Within PBE+D3(BJ), Li2BiSbO6 in R3 is found to have an effective mass of electrons of 0.47 m0.
Within PET-MAD-S 1.6 (machine-learned potential), MoSiC2 in P63mc is found to have a single-crystal elastic constant C44 of 73.19 GPa.
Within HSE06@PBE, the (010) surface of Ba2LaTaO6 in C2/m (6.1 Å film) is found to have a conduction band minimum below the vacuum level of 2.05 eV.
Within PET-OMat-S (machine-learned potential), a neutral V_As center in cubic indium monoarsenide in F-43m (32-atom cell, As-rich) is found to have a formation energy of 2.18 eV.
Within DFT (PBEsol), InAlSb2 in P3m1 is found to have a mean atomic volume of 31.9 Å³ per atom.
Sb substituting for Ge in GeBi2Te4 in R-3m (1 in 4) was studied in MACE-MPA-0 (machine-learned potential) (remark: doubtful: it includes the strain energy of another functional's geometry), where its substitution energy equals 0.17 eV.
A sheet of Bi2Te2Se in R-3m (3 layers) was studied in DFT (LDA), where its VBM depth below vacuum equals 5.25 eV.
Within DFT (PBE), the (001) face of SnS2 (stannic sulfide) in Fd-3m (7.9 Å film) is found to have a conduction band minimum below the vacuum level of 5.02 eV. As measured, SnS2 (2H polytype, hexagonal layered, P-3m1) has an electron affinity of 4.16 eV (single crystal, (001) face, 300 K, IPES and XPS secondary electron cut-off).
WNbVMoO10 in Pmm2 was studied in hybrid DFT (HSE06), where its maximum atom-resolved spin moment equals 0.923 Bohr magnetons.
Within DFT (LDA), a neutral V_Al center in AlB3N4 in Pm (32-atom cell) (remark: doubtful: the moment doesn't fit the electron count, so bands are partly filled on this k-mesh) is found to have a net spin magnetic moment per cell of 0.693 Bohr magnetons and a maximum atom-resolved spin moment of 0.111 Bohr magnetons.
a NbRu2Al(110) slab in P4/mmm (11.0 Å film) was studied in DFT (PBE), where its surface energy σ equals 2.17 J/m2.
Within DFT (PBEsol), a Ni_Co center (site 6 of 7) in Co7Cu3 in Amm2 (7.14% Ni) is found to have a length of lattice vector a of 4.013 Å, a unit-cell parameter b of 2.462 Å, a length of lattice vector c of 21.57 Å, a mean dopant-site bond length (CN = 12) of 2.479 Å and a volumetric strain based on volume per atom of 0.105 %.
The (010) surface of GaAl2P2As in Imm2 (17.8 Å film) was studied in DFT (r2SCAN), where its conduction band minimum below the vacuum level equals 4.24 eV.
DyTaO4 (dysprosium orthotantalate) in P2/c was studied in DFT (PBEsol) (remark: not the ground state; doubtful: the cells may be in different spin or electronic states, so their differences needn't come from the stated change), where its length of lattice vector a equals 5.112 Å, its unit-cell parameter b equals 5.437 Å, its length of lattice vector c equals 5.287 Å, its mass per unit volume equals 9.276 g/cm3, its ⟨d_NN⟩ equals 1.976 Å and its interaxial angle β in the conventional cell equals 96.84 °. In experiments on it, a = 5.129 Å (300 K, synchrotron powder XRD, on the paper's own axes).
A sheet of NbWS4 in Pmma (2 layers) was studied in optB88-vdW, where its electron work function equals 6.19 eV.
A Cl_F center (next to 3 Ca, 6 F and 1 Pb) in Ca3PbF8 in Cmmm (1 in 16) was studied in SevenNet-l3i5 (machine-learned potential), where its substitution energy equals 3.06 eV.